Calculated properties

Within PBE+U, FeZn4O5 (space group P1) is found to have a magnetic moment per atom of 0.40 μB per atom. Within r²SCAN, MnP-type nickel monogermanide (-3% biaxial strain in the (010) plane) is found to have a D(E) averaged from about 0.2 eV below to about 0.2 eV above E_F of 0.277 states/eV per atom. Within PBEsol, Co1 Cu1 (space group P63/mmc, hexagonal) (+1% biaxial strain in the (0001) plane) is found to have a D(E) averaged from about 0.2 eV below to about 0.2 eV above E_F of 0.978 states/eV per atom, an average v_F of 3.198 10⁵ m/s, a spin polarization P close to the Fermi level of -64.38 %, a highest spin magnetic moment among all atomic sites of 1.564 μ_B, a ΔE vs. the undeformed cell of 2.621 meV atom⁻¹ and an average of the two in-plane principal stresses (tension taken as positive) of 4.368 GPa. zirconium(IV) oxide (space group P42/nmc, tetragonal) (-1.2% uniaxial strain along [001]) was studied in PBEsol, where its avg. transverse strain ε_T equals 0.136 %. Within PBE, rutile GeO2 (space group P42/mnm) (+6.75% shear strain between [100] and [001]) is found to have a ΔE vs. the undeformed cell of 17.99 meV atom⁻¹ and a shear stress τ of 8.686 GPa. manganese disulphide (space group Pa-3, cubic) was studied in LDA, where its mean atomic volume equals 13.1 Å³/atom. Within PBE, Hf3 N6 Ta2 W1 (space group P-6, hexagonal) is found to have a mean atomic volume of 11.9 Å³/atom. rock-salt AgBr (space group Fm-3m) (started as P21/m) was studied in r²SCAN, where its mean atomic volume equals 24.2 Å³/atom. In experiments on it, the volume is 24.04 Å³/atom (diffraction). Zr2TiN2O (space group I4/mmm) was studied in r²SCAN, where its D(E) averaged from about 0.2 eV below to about 0.2 eV above E_F equals 0.486 states/eV per atom. Sr2CaHf2O7 (space group I4mm) was studied in vdW-DF-cx, where its conduction-band effective mass equals 0.50 m₀. Within LDA, MgSiO3 (space group Pbcn) (-1.5% biaxial strain in the (010) plane) is found to have a conduction-band effective mass of 0.44 m₀. Within r2SCAN+SOC, C1 Lu1 Ru3 (space group Pm-3m, cubic) (+1.2% biaxial strain in the (110) plane) is found to have a theoretical VBM–CBM gap of 0.00 eV. Within PET-OMat-S (machine-learned potential), B2 N1 P1 (space group P-4m2, tetragonal) is found to have a mean atomic volume of 8.8 Å³/atom. Within LDA, germanium-I is found to have a Poisson's ratio from the Hill-averaged bulk and shear moduli of 0.198, a hardness (Vickers, empirical estimate) of 8.315 GPa, an aggregate compressional wave velocity V_P of 5.147 km s⁻¹, a S-wave velocity of the polycrystalline material of 3.158 km s⁻¹ and a Debye characteristic temperature from elastic data of 371.2 K. When it is measured, the Poisson's ratio is 0.28, the microindentation hardness is 7.644 GPa, the longitudinal speed of sound is 5.41 km/s, the transverse speed of sound is 3.207 km/s (cubic, 0 K) and the Debye temperature is 374 K (pure). Hg2STe (space group R3m) was studied in r²SCAN, where its mean atomic volume equals 30.8 Å³/atom. Within PET-OMAD-S (machine-learned potential), Ta1 W2 (space group I4/mmm, tetragonal) is found to have an isotropic shear modulus μ (Hill approximation) of 94.71 GPa, an aggregate Young's modulus Y (VRH) of 252.3 GPa, a C11 of 379.2 GPa, a C12 of 192.1 GPa, a C13 of 189.0 GPa and a C33 of 358.2 GPa. Within mBJ, Ca1 O6 Pb2 Sr1 (space group I-42m, tetragonal) (on the lattice of SrCaSn2O6) is found to have a theoretical lowest direct bandgap of 1.444 eV. Within PBEsol, yttrium hexaboride (space group Pm-3m, cubic) is found to have a ρ of 3.767 g/cc, a mean NN distance of 1.817 Å, a cell parameter a of 4.077 Å and an average distance from the Y site to its 24 nearest neighbors of 2.995 Å. When it is measured, the density is 3.72 g/cm³ (cubic, theoretical density) and a = 4.1 Å (CaB6 type, polycrystal, Y-rich phase boundary). Within PBE, a nanosheet of tantalum disulphide is found to have a cell parameter a of 3.341 Å, a mean NN distance of 2.484 Å and a vertical distance between the top and bottom atoms of 3.130 Å. Within PBE, Cu1 Ga1 In1 Na1 O4 (space group P3m1, trigonal) is found to have a mean atomic volume of 13.6 Å³/atom. Within GFN1-xTB (tight binding), Ge1 Si3 (space group P2/m, monoclinic) (-0.5% uniaxial strain along [100]) is found to have a mean atomic volume of 22.5 Å³/atom. Within MS2, Al1 As3 In2 (space group Pm, monoclinic) (remark: doubtful: it includes the strain energy of another functional's geometry) is found to have a ΔE_f of -0.34 eV atom⁻¹. Al1 Ga1 In4 Sb6 (space group P3m1, trigonal) (-0.8% biaxial strain in the (0001) plane) was studied in PBE (remark: doubtful), where its ΔE vs. the undeformed cell equals 1.226 meV atom⁻¹. Co1 Cu2 Ni4 Pt1 (space group P3m1, trigonal) (at 7.5 GPa) was studied in PBEsol, where its mean atomic volume equals 11.1 Å³/atom. Within WC, fcc calcium metal is found to have a mean atomic volume of 40.7 Å³/atom. Measurements on it find a volume of 43.63 Å³/atom (299 K, diffraction). Al1 In1 Sb2 (space group R3m, rhombohedral) (-0.75% biaxial strain in the (0001) plane) was studied in PBEsol, where its cell parameter a equals 4.450 Å, its lattice constant c equals 22.07 Å, its ρ equals 5.071 g/cc, its mean NN distance equals 2.700 Å, its shortest In–neighbor distance in the first coordination shell equals 2.773 Å and its largest In–ligand distance in the first coordination shell equals 2.817 Å. Fe3 Si1 Sn1 (space group R3m, rhombohedral) (+2% biaxial strain in the (0001) plane) was studied in PBE, where its mean atomic volume equals 14.8 Å³/atom. PtNi3GeSi (space group P3m1) was studied in r²SCAN, where its D(E) averaged from about 0.2 eV below to about 0.2 eV above E_F equals 0.533 states/eV per atom. Within PBE, copper cobaltite (space group Fd-3m, cubic) is found to have a highest spin magnetic moment among all atomic sites of 0.266 μ_B. Within PET-OMat-S (machine-learned potential), C2 Hf1 Si1 (space group P63mc, hexagonal) is found to have a lowest ω_opt(Γ) (< 0 if imaginary) of 41.65 cm⁻¹. NbMoAl4 (space group F222) (at 5 GPa) was studied in PBEsol, where its D(E) averaged from about 0.2 eV below to about 0.2 eV above E_F equals 0.803 states/eV per atom. lithium selenoindate (space group P-4m2, tetragonal) was studied in r²SCAN, where its mean atomic volume equals 26.1 Å³/atom.